Calculated properties

When K₂Mg(CO₃)₂ (potassium magnesium carbonate) [R3̄m] is calculated with optB86b-vdW, the ΔE_f is -2.0 eV/atom.
When Ta₃Bi₂S₆ [P6₃/mcm] is calculated with r²SCAN, the compression modulus is 76 GPa.
We ran r²SCAN on Sc₃BO₆ [Pnma] and found that its ΔE_f is -3.5 eV/atom.
We ran Meep, on r2SCAN with the gap of HSE06 on TaTiGaO₆ [Pna2₁] and found that its flat-lens zone efficiency η under 532 nm illumination is 41.3 %.
We ran phonons alone in r2SCAN, at 300 K on B1 scandium monosulfide (spin-orbit: if heavy) and found that its phonon-limited electrical resistivity at 300 K is 31.75 μΩ cm and its conduction-electron mean free path at 300 K calculated with r2SCAN plus any correction for spin-orbit interaction is 2.8 nm. Experimentally, it has a resistivity of 20 μΩ cm (300 K).
We ran r²SCAN on NbZr₄C₅ [R3̄m] and found that its cell volume per atom is 13 Å3/atom.
When the (101̄) facet of Cu₄Ba₃As₄ [C2/m] is calculated with r²SCAN, the surface energy σ is 0.7 J/m².
We ran r2SCAN+rVV10 on fergusonite lanthanum niobate and found that its calculated min. direct gap is 4.36 eV. Measurements on it find a band gap of 4.35 eV (monoclinic fergusonite, powder, UV-vis diffuse reflectance).